Calculated properties

GeO4Sn in Pmmm, no. 47 / hybrid DFT (HSE06) / lattice parameter a: 3.032 angstrom / lattice parameter b: 6.487 angstrom / c-axis length: 6.532 angstrom / density: 6.601 g/cc / average nearest-neighbor distance: 1.942 angstrom / distance from tin to the closest atom in its first coordination shell: 1.984 angstrom
LiN2V in I-42d, no. 122 / DFT (r2SCAN) / lattice parameter a: 4.635 angstrom / c-axis length: 8.371 angstrom / density: 3.173 g/cc / average nearest-neighbor distance: 1.877 angstrom
C6HfSi4Zr in Cm, no. 8 / DFT (r2SCAN) / lattice parameter a: 5.579 angstrom / lattice parameter b: 9.895 angstrom / c-axis length: 5.578 angstrom / density: 5.204 g/cc / average nearest-neighbor distance: 1.929 angstrom / cell angle beta (conventional cell): 109.8 degrees
CaCu2Ge2Y in P-3m1, no. 164 / DFT (PBEsol) / lattice parameter a: 4.202 angstrom / c-axis length: 7.449 angstrom / density: 5.850 g/cc / average nearest-neighbor distance: 2.636 angstrom
MgRh5 in P-62m, +2% biaxial strain in the (0001) plane / DFT (r2SCAN) / lattice parameter a: 4.812 angstrom / c-axis length: 4.321 angstrom / density: 10.33 g/cc / average nearest-neighbor distance: 2.683 angstrom / distance from rhodium to the closest atom in its first coordination shell: 2.674 angstrom / distance from Rh to its farthest first-shell neighbor: 2.877 angstrom
Al3As4In2Sb in Cm, no. 8 / DFT (r2SCAN) / lattice parameter a: 13.85 angstrom / lattice parameter b: 4.205 angstrom / c-axis length: 10.28 angstrom / density: 4.649 g/cc / average nearest-neighbor distance: 2.513 angstrom / cell angle beta (conventional cell): 119.2 degrees
As2FeO in Pmc21, no. 26, -1.2% uniaxial strain along [100] / r²SCAN+D3(BJ) / lattice parameter a: 3.458 angstrom / lattice parameter b: 7.414 angstrom / c-axis length: 5.908 angstrom / density: 4.860 g/cc / average nearest-neighbor distance: 2.019 angstrom / distance from oxygen to the closest atom in its first coordination shell: 1.867 angstrom
Ga4O8Sn in C2/m, no. 12 / DFT (r2SCAN) / lattice parameter a: 12.13 angstrom / lattice parameter b: 3.093 angstrom / c-axis length: 9.591 angstrom / density: 5.812 g/cc / average nearest-neighbor distance: 1.886 angstrom / cell angle beta (conventional cell): 123.4 degrees
CuLa2Si2Zn in P-6m2, no. 187 / DFT (r2SCAN) / lattice parameter a: 4.195 angstrom / c-axis length: 8.694 angstrom / density: 5.801 g/cc / average nearest-neighbor distance: 2.681 angstrom
As5Ga4In2P in P3m1, no. 156 / DFT (r2SCAN) / lattice parameter a: 4.073 angstrom / c-axis length: 20.20 angstrom / density: 5.230 g/cc / average nearest-neighbor distance: 2.464 angstrom
Ga4AlAs5 in I-4 / DFT (r2SCAN) / lattice parameter a: 8.964 angstrom / c-axis length: 5.669 angstrom / density: 4.960 g/cc / average nearest-neighbor distance: 2.455 angstrom
As2BaMg2 in I4/mmm, no. 139 / DFT (r2SCAN) / lattice parameter a: 4.329 angstrom / c-axis length: 13.79 angstrom / density: 4.317 g/cc / average nearest-neighbor distance: 2.851 angstrom / shortest Mg nearest-neighbor distance: 2.665 angstrom
SrO3 in Aea2 / DFT (r2SCAN) / lattice parameter a: 5.868 angstrom / lattice parameter b: 6.528 angstrom / c-axis length: 5.951 angstrom / density: 3.951 g/cc / average nearest-neighbor distance: 1.716 angstrom / distance from strontium to the closest atom in its first coordination shell: 2.515 angstrom
Cs3Cu2P2Rb in Pm, no. 6, -3.6% biaxial strain in the (100) plane / DFT (r2SCAN) / lattice parameter a: 6.609 angstrom / lattice parameter b: 6.018 angstrom / c-axis length: 6.752 angstrom / density: 4.424 g/cc / average nearest-neighbor distance: 2.899 angstrom / distance from rubidium to the closest atom in its first coordination shell: 3.504 angstrom
Cu4Te4Ti in I-42m, no. 121 / DFT (r2SCAN) / lattice parameter a: 5.956 angstrom / c-axis length: 12.06 angstrom / density: 6.308 g/cc / average nearest-neighbor distance: 2.570 angstrom / distance from copper to the closest atom in its first coordination shell: 2.549 angstrom / distance from Cu to its farthest first-shell neighbor: 2.851 angstrom
hexagonal-diamond germanium, -1.2% biaxial strain in the (11-20) plane / DFT (r2SCAN) / lattice parameter a: 3.965 angstrom / c-axis length: 6.522 angstrom / density: 5.386 g/cc / average nearest-neighbor distance: 2.432 angstrom / distance from germanium to the closest atom in its first coordination shell: 2.432 angstrom / distance from Ge to its farthest first-shell neighbor: 2.446 angstrom; vs experimental value: Ge (P63/mmc): a = 3.986, c = 6.577 Å (nanostructure, synchrotron X-ray diffraction); unstrained Ge (Fd-3m): density 5.323 g/cm³ (at STP)
Br6PbRbTl in P312, no. 149, -0.75% biaxial strain in the (11-20) plane / DFT (r2SCAN) / lattice parameter a: 7.552 angstrom / c-axis length: 7.270 angstrom / density: 4.480 g/cc / average nearest-neighbor distance: 2.881 angstrom / distance from thallium to the closest atom in its first coordination shell: 2.777 angstrom / distance from Tl to its farthest first-shell neighbor: 2.782 angstrom
La2NaTe4Tl in P2/m, no. 10 / hybrid DFT (HSE06) / lattice parameter a: 8.056 angstrom / lattice parameter b: 4.652 angstrom / c-axis length: 8.314 angstrom / density: 5.723 g/cc / average nearest-neighbor distance: 3.276 angstrom / cell angle beta (conventional cell): 108.9 degrees
Ga4InMgS8 in F-43m, no. 216 / DFT (r2SCAN) / lattice parameter a: 10.40 angstrom / density: 3.986 g/cc / average nearest-neighbor distance: 2.455 angstrom / distance from gallium to the closest atom in its first coordination shell: 2.461 angstrom / distance from Ga to its farthest first-shell neighbor: 2.518 angstrom
GaLiSSe in I212121, no. 24, +1.5% biaxial strain in the (001) plane / DFT (r2SCAN) / lattice parameter a: 5.742 angstrom / lattice parameter b: 5.874 angstrom / c-axis length: 10.35 angstrom / density: 3.573 g/cc / average nearest-neighbor distance: 2.368 angstrom / distance from S to its farthest first-shell neighbor: 2.474 angstrom
CrMo3 in Pm-3n, no. 223 / DFT (r2SCAN) / lattice parameter a: 4.909 angstrom / density: 9.538 g/cc / average nearest-neighbor distance: 2.527 angstrom
1T-PtS2 in P-3m1 / r²SCAN+D3(BJ) / lattice parameter a: 3.552 angstrom / c-axis length: 5.089 angstrom / density: 7.743 g/cc / average nearest-neighbor distance: 2.387 angstrom / average distance from S to its 3 nearest neighbors: 2.387 angstrom; vs experimental value: a = 3.55 Å (CdI2 type), density 7.66 g/cm³ (298 K)
MoSeTe in Pm, no. 6 / r²SCAN+D3(BJ) / lattice parameter a: 5.904 angstrom / lattice parameter b: 3.415 angstrom / c-axis length: 7.157 angstrom / density: 7.166 g/cc / average nearest-neighbor distance: 2.590 angstrom / cell angle beta (conventional cell): 103.7 degrees
Ba2LaO6Ta in C2/m, no. 12 / hybrid DFT (HSE06) / lattice parameter a: 10.51 angstrom / lattice parameter b: 6.088 angstrom / c-axis length: 6.148 angstrom / density: 7.125 g/cc / average nearest-neighbor distance: 2.176 angstrom / cell angle beta (conventional cell): 125.1 degrees
HfS6SnZr in R3, no. 146, at 2 GPa / r²SCAN+D3(BJ) / lattice parameter a: 6.290 angstrom / c-axis length: 17.09 angstrom / density: 4.940 g/cc / average nearest-neighbor distance: 2.542 angstrom / distance from tin to the closest atom in its first coordination shell: 2.557 angstrom / distance from Sn to its farthest first-shell neighbor: 2.557 angstrom
Ag4SbSn in P4mm, no. 99 / DFT (PBEsol) / lattice parameter a: 4.202 angstrom / c-axis length: 6.804 angstrom / density: 9.289 g/cc / average nearest-neighbor distance: 2.803 angstrom
wurtzite boron phosphide, +1.5% biaxial strain in the (11-20) plane / hybrid DFT (HSE06) / lattice parameter a: 3.217 angstrom / c-axis length: 5.356 angstrom / density: 2.917 g/cc / average nearest-neighbor distance: 1.964 angstrom / distance from phosphorus to the closest atom in its first coordination shell: 1.964 angstrom / distance from P to its farthest first-shell neighbor: 2.003 angstrom; vs experimental value: unstrained BP (sphalerite, F-43m): density 2.89 g/cm³ (300 K, pycnometry)
FrRb3Se2 in P-4m2, no. 115 / DFT (r2SCAN) / lattice parameter a: 5.804 angstrom / c-axis length: 8.208 angstrom / density: 3.829 g/cc / average nearest-neighbor distance: 3.537 angstrom / average distance from Se to its 8 nearest neighbors: 3.555 angstrom
Sr2HfO4 in Pbam, -1.5% biaxial strain in the (001) plane / hybrid DFT (HSE06) / lattice parameter a: 5.944 angstrom / lattice parameter b: 10.12 angstrom / c-axis length: 3.379 angstrom / density: 6.829 g/cc / average nearest-neighbor distance: 2.197 angstrom / distance from oxygen to the closest atom in its first coordination shell: 2.043 angstrom
Mg2BN2Br in C2/c / DFT (r2SCAN) / lattice parameter a: 9.143 angstrom / lattice parameter b: 6.618 angstrom / c-axis length: 6.490 angstrom / density: 3.000 g/cc / average nearest-neighbor distance: 1.810 angstrom / cell angle beta (conventional cell): 109.4 degrees; vs experimental value: a = 9.151, b = 6.621, c = 6.476 Å (powder diffraction, on the paper's own axes); Mg2BN2Br (monoclinic): density 3.004 g/cm³ (powder, X-ray density)
AgGe3Sr in Fmm2, no. 42 / DFT (r2SCAN) (remark: doubtful: the k-mesh, or the interpolation on it, may be too coarse) / lattice parameter a: 6.449 angstrom / lattice parameter b: 6.500 angstrom
Ba3Zr2PbO9 in P-3m1, -1.5% biaxial strain in the (0001) plane / DFT (r2SCAN) / lattice parameter a: 5.890 angstrom / c-axis length: 7.411 angstrom / density: 7.052 g/cc / average nearest-neighbor distance: 2.256 angstrom / distance from oxygen to the closest atom in its first coordination shell: 2.075 angstrom / distance from O to its farthest first-shell neighbor: 2.142 angstrom